Computed values

compound & symmetry & system & functional & remark & result & experiment \\
\hline
LiSmPd2P2 & No. 164 & uniaxially strained by -2.4% along [1-100] & BEEF-vdW & - & net magnetic moment μ 0.93 μB per atom & - \\
Ca3Mg2Ge4 & No. 12 & - & DFT-r2SCAN & - & average distance from the Mg site to its 4 nearest neighbors 2.716 Å & - \\
YSiGe & P-6m2 & P-6m2 order with 100% unlike pairs & MS-PBEl & - & average DOS within approximately ±0.4 eV of the Fermi level 0.511 states/eV per atom & - \\
WMn2 & No. 227 & - & WC & doubtful: it includes the strain energy of another functional's geometry & formation energy per atom -0.11 eV/atom & - \\
C4N5S3 & P-1 & +1% uniaxial strain along [010] & rVV10 & - & atomic volume 13.6 A^3/atom & unstrained C4N5S3 (P-1): volume = 14.26 Å³/atom (293 K, diffraction) \\
CrAu3 & Pm-3m & - & DFT-HSE06 & - & average DOS within approximately ±0.2 eV of the Fermi level 0.251 states/eV per atom; spin polarisation in the vicinity of the Fermi level -35.02 %; largest atomic spin magnetic moment 4.162 μB & - \\
ordered Al0.5In0.5SiTe3 & No. 149 & - & DFT (LDA) & - & calculated band gap 0.34 eV & - \\
Nb3Mo13 & No. 38 & under an applied pressure of 20 GPa & DFT-PBEsol & - & atomic volume 14.7 A^3/atom & - \\
PbHg2SeTe2 & No. 8 & - & OFR2 & - & calculated Eg (direct) 0.762 eV & - \\
CoPtZnO4 & No. 74 & - & DFT-r2SCAN & - & net magnetic moment μ 0.43 μB per atom & - \\
V3Se2Te4 & No. 187 & - & v2-sregTM & - & calculated band gap 0.00 eV & - \\
HfNi5 & No. 65 & - & DFT-r2SCAN & - & average DOS within approximately ±0.2 eV of the Fermi level 1.002 states/eV per atom & - \\
Ca2AuP & No. 63 & - & DFT-r2SCAN & - & formation energy per atom -0.99 eV/atom & - \\
Co (cobalt) & No. 166 & - & DFT-PBEsol & - & bulk modulus K 245 GPa & Co (P63/mmc): bulk modulus = 191.4 GPa (300 K) \\
NbPd2Al & No. 123 & - & DFT-PBEsol & - & atomic volume 14.9 A^3/atom & - \\
RbAg2TlSe2 & P-3m1 & - & GAM & without LO-TO splitting & highest optical phonon frequency at Γ 114 cm-1 & - \\
Ti2Nb3Ru5 & No. 123 & under an applied pressure of 5 GPa & SOGGA & - & calculated band gap 0.00 eV & - \\
TiRuNi3Al3 & Amm2 & +0.8% uniaxial strain along [100] & DFT-HSE06 & - & average DOS within approximately ±0.2 eV of the Fermi level 0.354 states/eV per atom & - \\
Co2Fe5Pd3 & No. 10 & - & SevenNet-l3i5 (machine-learned potential) & - & atomic volume 13.0 A^3/atom & - \\
Mn2FePtNi8 & No. 8 & biaxial ε∥ = -0.8%, (100) plane & PET-OMat-S (machine-learned potential) & - & atomic volume 11.6 A^3/atom & - \\
Sr3Ta2TiO9 & No. 164 & uniaxially strained by -2.4% along [11-20] & DFT-r2SCAN & - & length of lattice vector a 5.641 Å; cell parameter along the c axis 6.984 Å; theoretical density 7.156 g/cm³; average nearest-neighbor distance 2.138 Å; min. Ti–1NN distance 1.978 Å; largest Ti–ligand distance in the first coordination shell 2.005 Å & - \\
W2CoB2 & No. 127 & - & DFT-PBEsol & - & atomic volume 10.2 A^3/atom & W2CoB2 (Immm): volume = 10.26 Å³/atom (diffraction) \\
Sc4ZrN5 & No. 87 & - & PET-MAD-S 1.6 (machine-learned potential) & - & atomic volume 11.4 A^3/atom & - \\
β-Li3TaO4 & C2/c & -3% uniaxial strain along [100], other dimensions held & DFT-r2SCAN & - & elastic strain energy 4.838 meV atom⁻¹; longitudinal stress in uniaxial tension (+) or compression (−) -5.331 GPa & - \\
InAl4BAs6 & No. 156 & - & DFT-r2SCAN & - & formation energy per atom -0.36 eV/atom & - \\
ordered Ga0.25Al0.75As & No. 215 & - & HSE06@PBE & - & calculated band gap 1.81 eV & Ga0.25Al0.75As (alloy, F-43m): band gap = 2.0 eV (300 K, indirect, Schottky barrier photoresponse) \\
BaSrRh2O6 & P3m1 & - & DFT-r2SCAN & - & average DOS within approximately ±0.2 eV of the Fermi level 0.569 states/eV per atom & - \\
Sc3As2Se & No. 12 & C2/m ordered phase & v2-sregTM & - & average DOS within approximately ±0.4 eV of the Fermi level 0.346 states/eV per atom & - \\
BaNbAs2 & No. 166 & - & DFT-PBEsol & - & formation energy per atom -0.72 eV/atom & - \\
Ti3FeS6 & No. 148 & - & DFT-PBEsol & - & average DOS within approximately ±0.2 eV of the Fermi level 0.496 states/eV per atom & - \\
C16H4Br4N4 & P-1 & - & rVV10 & - & calculated band gap 1.42 eV & - \\
Zn2Ge3 & No. 12 & - & PET-OMat-S (machine-learned potential) & - & atomic volume 18.4 A^3/atom & - \\